{"compound": "Zr2RuGe", "space_group": "P21/m, no. 11", "method": "PBEsol", "density of states within about 0.2 eV of the Fermi level [states/eV per atom]": 0.582, "shear modulus (Hill average) [GPa]": 47.45, "Young's modulus (Hill average) [GPa]": 128.3, "Poisson's ratio (Hill average)": 0.351, "longitudinal speed of sound in a polycrystal [km/s]": 5.079, "transverse speed of sound in a polycrystal [km/s]": 2.430}
{"compound": "TaRu3", "space_group": "P63/mmc", "method": "mBEEF", "density of states within about 0.2 eV of the Fermi level [states/eV per atom]": 1.190}
{"compound": "In5NAs3Sb", "space_group": "R3m, no. 160", "system": "under an applied pressure of 2 GPa", "method": "PBEsol", "density of states within about 0.2 eV of the Fermi level [states/eV per atom]": 0.096}
{"compound": "VCu3", "space_group": "Pm-3m, no. 221", "method": "HSE06", "density of states within about 0.2 eV of the Fermi level [states/eV per atom]": 0.223, "spin polarisation near the Fermi level [%]": -13.03, "largest spin moment on one atom [μB]": 2.716}
{"compound": "Mg4RhPd2Au", "space_group": "R-3m, no. 166", "system": "under uniaxial strain of +2% in the [0001] direction", "method": "PBEsol", "density of states within about 0.2 eV of the Fermi level [states/eV per atom]": 0.423, "energy relative to the unstrained cell [meV/atom]": 3.050, "uniaxial stress, positive in tension [GPa]": 3.078}
{"compound": "Ti2V3C4", "space_group": "C2/m, no. 12", "system": "under an applied pressure of 12 GPa", "method": "HSE06", "density of states within about 0.2 eV of the Fermi level [states/eV per atom]": 0.285}
{"compound": "IrB", "space_group": "P63/mmc", "method": "PBEsol", "density of states within about 0.2 eV of the Fermi level [states/eV per atom]": 0.146}
{"compound": "Sc2TiSe4", "space_group": "Cmmm, no. 65", "method": "HSE06", "density of states within about 0.2 eV of the Fermi level [states/eV per atom]": 0.250, "spin polarisation near the Fermi level [%]": 29.29, "largest spin moment on one atom [μB]": 1.018}
{"compound": "Y3GaSe2", "space_group": "Immm, no. 71", "method": "HSE03", "density of states within about 0.2 eV of the Fermi level [states/eV per atom]": 0.173, "shear modulus (Hill average) [GPa]": 46.02, "Young's modulus (Hill average) [GPa]": 113.7, "Poisson's ratio (Hill average)": 0.235, "longitudinal speed of sound in a polycrystal [km/s]": 4.885, "transverse speed of sound in a polycrystal [km/s]": 2.873}
{"compound": "Sr2HfZrP4", "space_group": "P2/m, no. 10", "method": "PBEsol", "density of states within about 0.2 eV of the Fermi level [states/eV per atom]": 0.152, "shear modulus (Hill average) [GPa]": 52.75, "Young's modulus (Hill average) [GPa]": 130.6, "Poisson's ratio (Hill average)": 0.238, "longitudinal speed of sound in a polycrystal [km/s]": 5.344, "transverse speed of sound in a polycrystal [km/s]": 3.135}
{"compound": "Mn3ZnC", "space_group": "Pm-3m, no. 221", "system": "biaxial ε_∥ = -1.2%, (110) plane", "method": "BLYP", "density of states within about 0.2 eV of the Fermi level [states/eV per atom]": 0.598, "spin polarisation near the Fermi level [%]": -61.35, "largest spin moment on one atom [μB]": 2.465, "measured": "unstrained Mn3ZnC (Pm-3m): ordered moment 1.3 μB (powder, for Mn, 295 K, neutron diffraction)"}
{"compound": "TaIr2Cu", "space_group": "I4/mmm", "system": "+1.6% biaxial strain in the (001) plane", "method": "r2SCAN", "density of states within about 0.2 eV of the Fermi level [states/eV per atom]": 0.423, "mean Fermi velocity [10⁵ m/s]": 6.012, "energy relative to the unstrained cell [meV/atom]": 4.558, "mean in-plane stress, positive in tension [GPa]": 3.166}
{"compound": "BaMnGa2Ge", "space_group": "P4/mmm, no. 123", "system": "biaxial ε_∥ = +1.2%, (100) plane", "method": "AM05", "density of states within about 0.2 eV of the Fermi level [states/eV per atom]": 0.426, "energy relative to the unstrained cell [meV/atom]": 3.979, "mean in-plane stress, positive in tension [GPa]": 2.557}
{"compound": "zirconium sulfocarbide MAX phase", "space_group": "P63/mmc, no. 194", "system": "under biaxial strain of +3% in the (10-10) plane, other dimensions fixed", "method": "PBEsol", "density of states within about 0.2 eV of the Fermi level [states/eV per atom]": 0.214, "energy relative to the unstrained cell [meV/atom]": 34.70, "mean in-plane stress, positive in tension [GPa]": 11.47}
{"compound": "ZrVNi2Ge4", "space_group": "P4mm, no. 99", "system": "fixed ZrTiNi2Ge4 cell", "method": "LDA", "density of states within about 0.2 eV of the Fermi level [states/eV per atom]": 0.883, "largest spin moment on one atom [μB]": 0.000}
{"compound": "Au5Sn", "space_group": "R32", "system": "+0.75% uniaxial strain along [0001]", "method": "TASK", "density of states within about 0.2 eV of the Fermi level [states/eV per atom]": 0.249}
{"compound": "TiNb2Si2", "space_group": "P4/mbm, no. 127", "method": "BLYP", "density of states within about 0.2 eV of the Fermi level [states/eV per atom]": 0.324}
{"compound": "V2CuAl", "space_group": "I4/mmm, no. 139", "method": "BLYP", "density of states within about 0.2 eV of the Fermi level [states/eV per atom]": 0.845, "mean Fermi velocity [10⁵ m/s]": 3.205}
{"compound": "Zr2TaSiC4", "space_group": "P3m1, no. 156", "system": "biaxial ε_∥ = -1.5%, (11-20) plane", "method": "r2SCAN", "density of states within about 0.2 eV of the Fermi level [states/eV per atom]": 0.378, "energy relative to the unstrained cell [meV/atom]": 5.864, "mean in-plane stress, positive in tension [GPa]": -4.280}
{"compound": "CaVNiAs2", "space_group": "I-4m2, no. 119", "system": "fixed SrVNiAs2 cell", "method": "N12", "density of states within about 0.2 eV of the Fermi level [states/eV per atom]": 0.632, "spin polarisation near the Fermi level [%]": 51.33, "largest spin moment on one atom [μB]": 0.843}
{"compound": "NbRh3", "space_group": "Pm-3m, no. 221", "system": "biaxial ε_∥ = +1.5%, (110) plane", "method": "HSE06", "density of states within about 0.2 eV of the Fermi level [states/eV per atom]": 0.371, "mean Fermi velocity [10⁵ m/s]": 6.748, "energy relative to the unstrained cell [meV/atom]": 11.76, "mean in-plane stress, positive in tension [GPa]": 8.532}
{"compound": "Al5Ge3", "space_group": "P1, no. 1", "method": "MS-PBEl", "density of states within about 0.2 eV of the Fermi level [states/eV per atom]": 0.258}
{"compound": "ScMo5", "space_group": "P4/mmm", "method": "PBEsol", "density of states within about 0.2 eV of the Fermi level [states/eV per atom]": 0.745, "shear modulus (Hill average) [GPa]": 92.57, "Young's modulus (Hill average) [GPa]": 240.8, "elastic constant C11 [GPa]": 377.7, "elastic constant C12 [GPa]": 141.4, "elastic constant C13 [GPa]": 121.0}
{"compound": "Ti4MoWC4", "space_group": "Pm, no. 6", "system": "biaxial ε_∥ = -1.5%, (001) plane", "method": "optB86b-vdW", "density of states within about 0.2 eV of the Fermi level [states/eV per atom]": 0.311}
{"compound": "TiGaSi", "space_group": "Cmcm, no. 63", "method": "optPBE-vdW", "density of states within about 0.2 eV of the Fermi level [states/eV per atom]": 0.541}
{"compound": "HfZrTi2N4", "space_group": "Pmmm, no. 47", "method": "BLYP", "density of states within about 0.2 eV of the Fermi level [states/eV per atom]": 0.418}
{"compound": "Ru2GaP", "space_group": "P4/mmm, no. 123", "system": "fixed Ru2AlP cell", "method": "HSE06", "density of states within about 0.2 eV of the Fermi level [states/eV per atom]": 0.137}
{"compound": "Ag4SnSb", "space_group": "P4/mmm, no. 123", "system": "under biaxial strain of +1.5% in the (110) plane, other dimensions fixed", "method": "OFR2", "density of states within about 0.2 eV of the Fermi level [states/eV per atom]": 0.348, "energy relative to the unstrained cell [meV/atom]": 4.968, "mean in-plane stress, positive in tension [GPa]": 2.664}
{"compound": "Zn4N2BrI", "space_group": "R-3m, no. 166", "method": "HSE06", "density of states within about 0.2 eV of the Fermi level [states/eV per atom]": 0.055}
{"compound": "Zr4InSiC2", "space_group": "P-6m2, no. 187", "method": "LDA", "density of states within about 0.2 eV of the Fermi level [states/eV per atom]": 0.354}
{"compound": "CuCd", "space_group": "Pnma, no. 62", "system": "fixed PdCd cell", "method": "HSE06", "density of states within about 0.2 eV of the Fermi level [states/eV per atom]": 0.252}
{"compound": "Ir4Ga4AlB", "space_group": "C2/m, no. 12", "method": "PBEsol", "density of states within about 0.2 eV of the Fermi level [states/eV per atom]": 0.292, "shear modulus (Hill average) [GPa]": 57.50, "Young's modulus (Hill average) [GPa]": 156.5, "Poisson's ratio (Hill average)": 0.360, "longitudinal speed of sound in a polycrystal [km/s]": 4.593, "transverse speed of sound in a polycrystal [km/s]": 2.145}